DD-RSH-CAM gives AlIn₃P₄ in I4̄2m, no. 121 (in the unit cell of In₃AlAs₄) a calculated E_gap of 1.22 eV. In experiments on AlIn3P4 (alloy, P63mc), the band gap is 2.05 eV (nanostructure, 300 K, cathodoluminescence). M05-2X gives Ag₂CaSrP₂ in P3̄m1, no. 164 a calculated E_gap of 2.95 eV.